Computed values

Compound & Symmetry & Case & Method & Remark & Result & observed \\
\hline
zinc blende ZnS & F-43m & P = 4.5 GPa & PBEsol & without LO-TO splitting & top zone-centre optical mode 304 cm⁻¹ & ZnS (F-43m) at ambient pressure: highest zone-centre phonon = 276.9 cm⁻¹ (inelastic neutron scattering at room temperature) \\
B2 NiAl & Pm-3m & - & PBE & - & mean atomic volume 12.1 Å³ per atom & volume = 11.96 Å³/atom (diffraction) \\
tetragonal HfSnC$_2$ (hafnium tin carbide) & P-4m2 & - & vdW-DF-cx & without LO-TO splitting & top zone-centre optical mode 654 cm⁻¹ & - \\
alpha-GeTe & R3m & - & PBE & - & mean atomic volume 29.2 Å³ per atom & GeTe (Fm-3m): volume = 26.81 Å³/atom (diffraction) \\
D022 NbAl$_3$ & - & - & LDA & - & near-Fermi-level density of states (DOS, window half-width ≈ 0.2 eV) 0.135 states/eV per atom & - \\
trigonal Ge1 Mg1 N2 & P3m1 & (0001) biaxial strain, ε$_∥$ = +1.5%, ε$_⊥$ = 0 & r2SCAN+D3(BJ) & - & energy difference ΔE with respect to the unstrained lattice 6.151 meV per atom; half-trace of the in-plane stress tensor (compression negative) 5.435 GPa & - \\
ZrTaNb2N4 & P4mm & - & r2SCAN & - & near-Fermi-level density of states (DOS, window half-width ≈ 0.2 eV) 0.405 states/eV per atom & - \\
rhombohedral GaAlN$_2$ (gallium aluminum nitride) & R-3m & under uniaxial strain of +1.6% in the [0001] direction & PBEsol & - & K$_0$ 236 GPa & - \\